Computed values

Calculations on B1 KI with PET-OMat-S (machine-learned potential) yield a volume of 46.4 Å³/atom. When it is measured, the volume is 44.09 Å³/atom (diffraction).
With PBE, we obtain for a sheet of Ti3SSe5 (on the lattice of Mo3SSe5) an ionization energy of 5.56 eV.
With PBE, we obtain for wurtzite MgO in P6_3mc, No. 186 a volume of 12.4 Å³/atom. When MgO (Fm-3m) is measured, the volume is 9.35 Å³/atom (300 K, diffraction).
Calculations on ordered InAs0.5Sb0.5 in P-4m2, No. 115 with PET-MAD-S 1.6+D3(BJ) (machine-learned potential) yield an energy of formation of -0.26 eV/atom.
With PET-OMAD-S (machine-learned potential), we obtain for K2CdSiSe4 in I-4, No. 82 (+1.5% uniaxial strain along [110]) a volume of 29.2 Å³/atom.
Calculations on Pt3Ag in Pm-3m with EAM (force field) yield a shear modulus (Hill average) of 64.89 GPa, a Young's modulus (Hill average) of 179.6 GPa, an elastic constant C11 of 316.7 GPa, an elastic constant C12 of 228.3 GPa, an elastic constant C44 of 83.93 GPa and a Poisson's ratio (Hill average) of 0.384.
With PBE, we obtain for Zn2SiO4 in I-42d (-3% biaxial strain in the (001) plane, other dimensions held) a calculated smallest direct gap of 2.941 eV. As measured, unstrained Zn2SiO4 (willemite, R-3) has a band gap of 5.4 eV.
With PBEsol, we obtain for ordered Hf0.5Ti0.5O2 in Pmc2_1, No. 26 (+1.5% biaxial strain in the (100) plane) (remark: without LO-TO splitting) a top optical phonon of 948 cm-1.
With PBE, we obtain for hexagonal La2O3 in P-3m1, No. 164 (-1.5% biaxial strain in the (11-20) plane) an energy relative to the unstrained cell of 3.538 meV/atom and a mean in-plane stress, positive in tension of -2.259 GPa.
With r²SCAN, we obtain for Cs4CdPb3Br12 in Im-3m, No. 229 (-1.2% biaxial strain in the (001) plane) a calculated smallest direct gap of 2.693 eV.
Calculations on Na3In3P2 in Pmmm, No. 47 with SCAN yield a density of states within about 0.2 eV of the Fermi level of 0.442 states/eV per atom.
Calculations on HgBr2 in P4_2/nmc, No. 137 (-3% biaxial strain in the (001) plane) with GW (G₀W₀@PBE) yield a calculated smallest direct gap of 2.463 eV. When unstrained HgBr2 (Cmc21) is measured, the band gap is 3.6 eV (diffuse reflectance).
Calculations on BiYAl2O6 in I-42m, No. 121 (at 4 GPa) with PET-OMat-S (machine-learned potential) yield a volume of 10.4 Å³/atom.
With PBE, we obtain for HfTiC2 in Pmmn a volume of 11.5 Å³/atom.
Calculations on wurtzite CuCl in P6_3mc, No. 186 (-1% uniaxial strain along [1-100]) with PBE (remark: without LO-TO splitting) yield a top optical phonon of 248 cm-1. In the lab, unstrained CuCl (F-43m) shows a highest zone-centre phonon of 173 cm⁻¹ (single crystal, 80 K, Raman).
Calculations on Li2NiO2 in Immm with r²SCAN yield a bulk modulus of 109 GPa.
With r²SCAN, we obtain for NbAl3 in Cmmm, No. 65 a density of states within about 0.2 eV of the Fermi level of 0.468 states/eV per atom and a mean Fermi velocity of 5.570 10⁵ m/s.
With r2SCAN+rVV10, we obtain for Na4RuIrO6 in C2, No. 5 (remark: doubtful: it includes the strain energy of another functional's geometry) an energy of formation of -1.53 eV/atom.
With PBE, we obtain for In3AlGa2P6 in P31m, No. 157 a mean electron mass of 0.11 m_e.
With MACE-MPA-0 (machine-learned potential), we obtain for RhNiCuAl in P4mm, No. 99 (remark: doubtful: it relaxed to a cell whose proportions differ from the given one's by over 8%) a lowest optical phonon at the zone centre (negative if imaginary) of 158.2 cm⁻¹.
Calculations on MoVC2 in P-3m1 with PBE yield a volume of 10.0 Å³/atom.
With PBE, we obtain for ordered Mg0.5Zn0.5O in Cm, No. 8 a calculated band gap of 1.88 eV. In the lab, Mg0.5Zn0.5O (alloy, P63mc) shows a band gap of 4.5 eV (film).
With PBE+U, we obtain for BaLaCrO4 in Cmcm, No. 63 a volume of 14.5 Å³/atom.
Calculations on VSnAs2Cl2 in P2/m, No. 10 (at 1.5 GPa) with LDA yield a net moment of 0.07 μB/atom.